First-principles data

zinc blende beryllium selenide (#216)
functional: DFT-r2SCAN
remark: without LO-TO splitting
highest-frequency Γ mode without LO–TO splitting: 496 cm-1
experiment: BeSe (F-43m): highest zone-centre phonon = 501 cm⁻¹ (film, Raman scattering)

Co2Al3 (#164)
functional: DFT-r2SCAN
remark: without LO-TO splitting
highest-frequency Γ mode without LO–TO splitting: 394 cm-1

CaPtWO6 (#149), on the lattice of SrPtWO6
functional: DFT-r2SCAN
remark: without LO-TO splitting
highest-frequency Γ mode without LO–TO splitting: 740 cm-1

ordered HgSe0.75S0.25 (#38), -4.5% uniaxial strain along [010], other dimensions held
functional: Stillinger-Weber (force field)
remark: without LO-TO splitting
highest-frequency Γ mode without LO–TO splitting: 356 cm-1

ordered InP0.8Sb0.2 (#8)
functional: GFN1-xTB (tight binding)
remark: without LO-TO splitting
highest-frequency Γ mode without LO–TO splitting: 342 cm-1

La2PtSe (R-3m)
functional: MACE-MPA-0 (machine-learned potential)
remark: without LO-TO splitting
highest-frequency Γ mode without LO–TO splitting: 118 cm-1

IrSi2 (#58)
functional: DFT-PBEsol
remark: without LO-TO splitting
highest-frequency Γ mode without LO–TO splitting: 468 cm-1

ZrSi2C3 (#44)
functional: DFT-r2SCAN
remark: without LO-TO splitting
highest-frequency Γ mode without LO–TO splitting: 798 cm-1

Heusler FeCo2Ge (Fm-3m), +2.4% uniaxial strain along [110]
functional: DFT-HSE06
remark: without LO-TO splitting
highest-frequency Γ mode without LO–TO splitting: 257 cm-1

Sc4InAlN6 (Amm2)
functional: PET-OMat-S (machine-learned potential)
remark: without LO-TO splitting
highest-frequency Γ mode without LO–TO splitting: 618 cm-1

RbCd4P2Bi (R-3m)
functional: PET-MAD-S 1.6 (machine-learned potential)
remark: without LO-TO splitting
highest-frequency Γ mode without LO–TO splitting: 271 cm-1

MnNi4Ga3 (#166)
functional: PET-OMat-S (machine-learned potential)
remark: without LO-TO splitting
highest-frequency Γ mode without LO–TO splitting: 235 cm-1

Sc2AlHg (#225), on the lattice of Sc2AlIn
functional: DFT-HSE06
remark: without LO-TO splitting
highest-frequency Γ mode without LO–TO splitting: 257 cm-1

Sn3Ge8Si (#156), +2.25% shear strain between [11-20] and [0001]
functional: DFT-PBEsol
remark: without LO-TO splitting
highest-frequency Γ mode without LO–TO splitting: 359 cm-1

cubic CaSiO3 perovskite (Pm-3m), +2% uniaxial strain along [001], other dimensions held
functional: DFT-r2SCAN
remark: without LO-TO splitting
highest-frequency Γ mode without LO–TO splitting: 728 cm-1

KCdCl2Br (P4/mmm)
functional: DFT (LDA)
remark: without LO-TO splitting
highest-frequency Γ mode without LO–TO splitting: 273 cm-1

barium pyroarsenate (#74)
functional: DFT-HSE06
remark: without LO-TO splitting
highest-frequency Γ mode without LO–TO splitting: 835 cm-1

CdHgSTe (#160), -3.6% biaxial strain in the (10-10) plane, other dimensions held
functional: Stillinger-Weber (force field)
remark: without LO-TO splitting
highest-frequency Γ mode without LO–TO splitting: 372 cm-1

CsCdZn3As3 (#25)
functional: PET-OMAD-S (machine-learned potential)
remark: without LO-TO splitting
highest-frequency Γ mode without LO–TO splitting: 212 cm-1

TiIr3 (#221), on the lattice of TiNi3
functional: optB88-vdW
remark: without LO-TO splitting
highest-frequency Γ mode without LO–TO splitting: 352 cm-1

platinum digermanide (#225), on the lattice of PtSn2
functional: MACE-MPA-0 (machine-learned potential)
remark: without LO-TO splitting
highest-frequency Γ mode without LO–TO splitting: 92 cm-1

HfTiSn2C4 (#156), -2% biaxial strain in the (11-20) plane
functional: DFT-r2SCAN
remark: without LO-TO splitting
highest-frequency Γ mode without LO–TO splitting: 760 cm-1

Cs2HfCl6 (Fm-3m)
functional: DFT (LDA)
remark: without LO-TO splitting
highest-frequency Γ mode without LO–TO splitting: 335 cm-1

ordered Sn0.25Si0.375Ge0.375 (#6), +2% uniaxial strain along [001], other dimensions held
functional: DFT-r2SCAN
remark: without LO-TO splitting
highest-frequency Γ mode without LO–TO splitting: 383 cm-1

MgPt2In (I4/mmm), +3% biaxial strain in the (001) plane, other dimensions held
functional: DFT-PBEsol
remark: without LO-TO splitting
highest-frequency Γ mode without LO–TO splitting: 258 cm-1

vanadyl arsenate (#129)
functional: PET-OMat-S+D3(BJ) (machine-learned potential)
remark: without LO-TO splitting
highest-frequency Γ mode without LO–TO splitting: 983 cm-1

CaScAg2Pb2 (P-3m1)
functional: DFT-PBEsol
remark: without LO-TO splitting
highest-frequency Γ mode without LO–TO splitting: 205 cm-1

indium nitride (#216), +0.8% biaxial strain in the (001) plane
functional: PET-OMat-S+D3(BJ) (machine-learned potential)
remark: without LO-TO splitting
highest-frequency Γ mode without LO–TO splitting: 447 cm-1
experiment: InN (F-43m): highest zone-centre phonon = 457 cm⁻¹ (film, Raman scattering)

Ti4ZnInO2 (P-6m2), +2.4% biaxial strain in the (10-10) plane
functional: PET-OMAD-S (machine-learned potential)
remark: without LO-TO splitting
highest-frequency Γ mode without LO–TO splitting: 515 cm-1

TaW5 (#65), at 6 GPa
functional: DFT-r2SCAN
remark: without LO-TO splitting
highest-frequency Γ mode without LO–TO splitting: 228 cm-1

hydrogen (#205), at 4 GPa
functional: r2SCAN+D3(BJ)
remark: without LO-TO splitting
highest-frequency Γ mode without LO–TO splitting: 4437 cm-1
experiment: H2 (P63/mmc) at ambient pressure: highest zone-centre phonon = 4150 cm⁻¹ (coherent Raman spectroscopy of the Q1(0) vibron)

In7As2Sb5 (#160)
functional: DFT-PBEsol
remark: without LO-TO splitting
highest-frequency Γ mode without LO–TO splitting: 203 cm-1